We ran r²SCAN+SOC on orthorhombic PtTa (space group #51) and found that its density of states within about 0.2 eV of the Fermi level is 0.747 states/eV per atom and its mean Fermi velocity is 3.915 10⁵ m/s.
When tetragonal Au2Ni4MnMgN2 (space group #139) is calculated with HSE03 (remark: not the ground state), the magnetic moment is 0.56 μB/atom.
We ran DFT-PBEsol on hexagonal Fe6BSiGe (space group #174) and found that its volume is 10.7 Å³/atom.
When trigonal Ni2LaAs2 (space group #164) is calculated with DFT-HSE06, the formation energy is -0.79 eV/atom.
When orthorhombic Sn2Ge4SiC (space group #42) (+0.8% uniaxial strain along [001]) is calculated with r²SCAN+D3(BJ), the theoretical band gap is 0.00 eV.
We ran DFT-HSE06 on rhombohedral MgPb2N6C6O6 (space group #148) (on the lattice of Ba2MgN6C6O6) and found that its lowest optical phonon at the zone centre (negative if imaginary) is 16.81 cm⁻¹.
When trigonal InCdRbI6 (space group #149) is calculated with DFT-PBEsol, the hole mass (harmonic mean over directions) is 1.087 m_e, the shear modulus (Hill average) is 3.95 GPa, the Young's modulus (Hill average) is 10.55 GPa, the elastic constant C11 is 22.58 GPa and the elastic constant C12 is 11.32 GPa.
We ran DFT-r2SCAN on tetragonal Sr2LiNTe (space group #123) and found that its formation energy is -1.19 eV/atom.
When orthorhombic NbTaCN (space group #44) is calculated with MACE-MPA-0 (machine-learned potential) (remark: without LO-TO splitting), the highest zone-center phonon is 517 cm-1.
When monoclinic Ni2FeTe4 (space group #12) (at 2.5 GPa) is calculated with DFT-r2SCAN (remark: without LO-TO splitting), the highest zone-center phonon is 220 cm-1.
When monoclinic HgCu2SiSe2Te2 (space group #5) is calculated with GW (G0W0 from r²SCAN), the theoretical band gap is 0.41 eV.
When rhombohedral Sn2Si7C (space group #160) is calculated with DFT (LDA), the volume is 19.8 Å³/atom.
We ran vdW-DF2 on monoclinic VLi5O5 (space group #12) and found that its volume is 9.3 Å³/atom.
When cubic RhRuTi2 (space group #225) is calculated with SCAN, the volume is 14.3 Å³/atom.
We ran DFT-HSE06 on NaPbTeF (space group P4/nmm) (at 6 GPa) and found that its theoretical band gap is 1.74 eV.
We ran DFT-PBEsol on tetragonal SnCuCa2N (space group #123) and found that its resistivity times mean free path, ρλ (along c) is 19.49 10⁻¹⁶ Ω m².
We ran DFT-PBEsol on hexagonal-diamond germanium (space group #194) (+3% shear strain between [0001] and [11-20]) and found that its energy relative to the unstrained cell is 2.437 meV/atom and its shear stress is 1.140 GPa.
When rhombohedral AlGa3P2Sb2 (space group #160) is calculated with DFT (LDA), the formation energy is -0.23 eV/atom.
When BaAu2As2 (space group P21/m) is calculated with DFT-PBEsol, the bulk modulus is 82 GPa.
We ran DFT-r2SCAN on orthorhombic HgCd2Mg2Te5 (space group #44) (+0.8% biaxial strain in the (100) plane) (remark: without LO-TO splitting) and found that its highest zone-center phonon is 248 cm-1.
We ran DFT-HSE06 on tetragonal Tl2AsBi (space group #122) and found that its volume is 35.3 Å³/atom.
When hexagonal YHBr2 (space group #194) is calculated with rVV10, the hole mass (harmonic mean over directions) is 1.215 m_e, the shear modulus (Hill average) is 18.07 GPa, the Young's modulus (Hill average) is 45.48 GPa, the elastic constant C11 is 96.26 GPa and the elastic constant C12 is 25.66 GPa.
We ran DFT-HSE06 on ZnTe (space group P63mc) and found that its theoretical band gap is 2.26 eV. Experiment gives ZnTe (cubic, F-43m) a band gap of 2.2 eV (298 K).
We ran DFT-PBEsol on tetragonal ZnSr2Ba (space group #139) and found that its bulk modulus is 16 GPa.
When rhombohedral RuNaF6 (space group #148) is calculated with SevenNet-l3i5 (machine-learned potential) (remark: doubtful: it relaxed to a cell whose proportions differ from the given one's by over 8%), the shear modulus (Hill average) is 6.66 GPa, the Young's modulus (Hill average) is 13.35 GPa, the elastic constant C11 is 11.78 GPa, the elastic constant C12 is -5.62 GPa, the elastic constant C13 is 5.70 GPa and the elastic constant C33 is 22.07 GPa.
When SnS (space group P3m1) (+0.75% biaxial strain in the (0001) plane) is calculated with rev-vdW-DF2 (remark: doubtful: it relaxed to a cell whose proportions differ from the given one's by over 8%), the volume is 27.5 Å³/atom. Experiment gives unstrained SnS (Pnma) a volume of 24.54 Å³/atom (diffraction).
We ran DFT-HSE06 on tetragonal Ni2LaSrN2 (space group #115) and found that its density of states within about 0.2 eV of the Fermi level is 0.164 states/eV per atom, its spin polarisation near the Fermi level is -88.55 % and its largest spin moment on one atom is 0.548 μB.
We ran DFT-PBEsol on CuCd2AlS4 (space group I-4) and found that its elastic constant C13 is 63.89 GPa, its elastic constant C33 is 89.94 GPa, its elastic constant C44 is 35.27 GPa, its Poisson's ratio (Hill average) is 0.349, its longitudinal speed of sound in a polycrystal is 4.955 km/s and its transverse speed of sound in a polycrystal is 2.384 km/s.
We ran r²SCAN-L on monoclinic Pd2LaBaP2 (space group #12) and found that its density of states within about 0.4 eV of the Fermi level is 0.298 states/eV per atom.
We ran DFT-r2SCAN on orthorhombic Sn2Rh2Ca (space group #69) and found that its density of states within about 0.4 eV of the Fermi level is 0.413 states/eV per atom and its highest zone-centre vibration of the computed cell is 233.9 cm⁻¹.
When tetragonal PdSc3O (space group #140) is calculated with DFT-PBEsol, the lowest optical phonon at the zone centre (negative if imaginary) is -50.50 cm⁻¹.
We ran TPSS on orthorhombic V5Ta (space group #65) and found that its density of states within about 0.2 eV of the Fermi level is 1.652 states/eV per atom.